Computed values

r²SCAN gives tetragonal ordered Hf0.5Zr0.5C (space group No. 123) a density of states within about 0.2 eV of the Fermi energy of 0.120 states/eV per atom, an orientationally averaged unscreened plasma frequency of 3.281 eV, an ω_p (basal plane) of 3.256 eV, an intraband plasma energy for polarisation parallel to the c axis of 3.330 eV, an orientation-averaged ρλ product of 31.84 10⁻¹⁶ Ω m² and a basal-plane ρλ of 32.88 10⁻¹⁶ Ω m².

PBE gives hexagonal WC (+3% biaxial strain in the (0001) plane, other dimensions held) a density of states within about 0.2 eV of the Fermi energy of 0.167 states/eV per atom, a mean magnitude of the group velocity on the Fermi surface of 4.795 10⁵ m/s, an orientationally averaged unscreened plasma frequency of 3.091 eV, an ω_p (basal plane) of 3.288 eV, an intraband plasma energy for polarisation parallel to the c axis of 2.656 eV and an orientation-averaged ρλ product of 26.13 10⁻¹⁶ Ω m².

LDA gives YNi2P2 (space group I4/mmm) a density of states within about 0.2 eV of the Fermi energy of 0.299 states/eV per atom.

Measurements on MgB2 (P6/mmm) find a shear modulus of 115.6 GPa (polycrystal, 295 K, resonant ultrasound spectroscopy) and a Young's modulus of 385 GPa (single crystal, 60 mN load, inclusion grains in sintered sample, nanoindentation). PBEsol predicts that AlB2-type MgB2 (space group No. 191) has a density of states within about 0.2 eV of the Fermi energy of 0.233 states/eV per atom, a mean magnitude of the group velocity on the Fermi surface of 8.437 10⁵ m/s, an arithmetic mean of the Voigt and Reuss shear moduli of 119.1 GPa, a Young's modulus (Voigt–Reuss–Hill average) of 283.1 GPa, an elastic tensor component C11 of 428.0 GPa and an elastic tensor component C12 of 59.74 GPa.

r²SCAN gives Rh (at 10 GPa) a density of states within about 0.2 eV of the Fermi energy of 1.182 states/eV per atom and a mean magnitude of the group velocity on the Fermi surface of 6.607 10⁵ m/s.

PBE gives rock-salt SnSb (space group No. 225) a density of states within about 0.2 eV of the Fermi energy of 0.468 states/eV per atom and a mean magnitude of the group velocity on the Fermi surface of 13.10 10⁵ m/s.

r²SCAN gives Ti2RhCu (space group P4mm) (remark: doubtful: the average over energy may be far from the value at the Fermi level itself, and can even change the other way) a density of states within about 0.2 eV of the Fermi energy of 0.755 states/eV per atom.

LDA gives orthorhombic NiW2B2 (space group No. 71) a density of states within about 0.2 eV of the Fermi energy of 0.308 states/eV per atom.

PBEsol predicts that cubic SrMg (space group No. 221) has a density of states within about 0.2 eV of the Fermi energy of 0.873 states/eV per atom, a mean magnitude of the group velocity on the Fermi surface of 4.663 10⁵ m/s, an arithmetic mean of the Voigt and Reuss shear moduli of 13.34 GPa, a Young's modulus (Voigt–Reuss–Hill average) of 33.08 GPa, an elastic tensor component C11 of 30.24 GPa and an elastic tensor component C12 of 16.74 GPa.

PBEsol gives MoTaW2 (space group P4/mmm) a density of states within about 0.2 eV of the Fermi energy of 0.379 states/eV per atom, a mean magnitude of the group velocity on the Fermi surface of 7.887 10⁵ m/s, an arithmetic mean of the Voigt and Reuss shear moduli of 127.2 GPa, a Young's modulus (Voigt–Reuss–Hill average) of 331.9 GPa, an elastic tensor component C11 of 447.5 GPa and an elastic tensor component C12 of 222.6 GPa.

PBE gives rhombohedral TaWC (space group No. 160) a density of states within about 0.2 eV of the Fermi energy of 0.518 states/eV per atom and a mean magnitude of the group velocity on the Fermi surface of 5.013 10⁵ m/s.

WC gives tetragonal W2Ti (space group No. 139) a density of states within about 0.2 eV of the Fermi energy of 0.934 states/eV per atom and a mean magnitude of the group velocity on the Fermi surface of 4.470 10⁵ m/s.